Simulation summary

Task: estimate the DFT-LDA result for GaAl3As3Sb (R3m) (remark: without LO-TO splitting).
Answer: highest-frequency Γ mode without LO–TO splitting 379 cm-1

Q: What does optB88-vdW give for cubic RuSi2 (Fm-3m) (in the unit cell of CoSi2) (remark: without LO-TO splitting)?
A: The highest-frequency Γ mode without LO–TO splitting is 370 cm-1.

Q: What does GGA-PBE give for CeS (Fm-3m) (on the lattice of LaS)?
A: The net magnetization is 0.5 Bohr magnetons per atom.

Q: What does PET-OMAD-S+D3(BJ) (machine-learned potential) give for trigonal AlB2As3 (P-3m1) (pressure: 1 GPa)?
A: The mean atomic volume is 15 Å³/atom.

Q: What does r²SCAN give for Pb3ZrHf2O9 (Cmmm) (remark: doubtful)?
A: The hole eff. mass (directional harmonic avg.) is 0.534 m0.

Task: estimate the SevenNet-l3i5 (machine-learned potential) result for NaAgO (P4/mmm).
Answer: mean atomic volume 16 Å³/atom
Experiment gives NaAgO (I-4m2) a volume of 17.37 Å³/atom (diffraction).

Task: estimate the GGA-PBE result for LaAsS3 (P21/m).
Answer: E_form -1.2 eV/atom

Task: estimate the PET-OMat-S (machine-learned potential) result for trigonal WNbAl10 (P312).
Answer: bulk elastic modulus 110 GPa

Task: estimate the GGA-PBEsol result for CsCl-type CuZr (+2% equibiaxial strain in (111)).
Answer: cell parameter a 3.249 Å, D_calc 7.503 g/cm^3, nearest-neighbor distance averaged over all atoms 2.742 Å, minimum first-shell coordination distance d_min of Cu 2.742 Å, distance from Cu to its farthest first-shell neighbor 2.837 Å and strain along the (111) plane normal -1.836 %
Measurements on unstrained CuZr (amorphous, metallic glass) find a density of 7.33 g/cm³. Measurements on unstrained CuZr (Pm-3m) find a = 3.256 Å (reference value quoted for comparison with XRD).

Q: What does GGA-PBEsol give for orthorhombic GeTi3O8 (C222) (in the unit cell of HfTi3O8)?
A: The wavenumber of the lowest-lying optical phonon at the Brillouin zone centre (negative if imaginary) is 134.9 cm-1, the average electronic part of the relative permittivity is 6.121 and the static refractive index n(0) averaged over directions is 2.474.

Task: estimate the PET-OMAD-S (machine-learned potential) result for W4Mo (R-3m) (+2% biaxial strain in the (0001) plane, other dimensions held) (remark: without LO-TO splitting).
Answer: highest-frequency Γ mode without LO–TO splitting 219 cm-1

Q: What does PET-OMat-S+D3(BJ) (machine-learned potential) give for trigonal GeSSe (P3m1)?
A: The bulk elastic modulus is 37 GPa.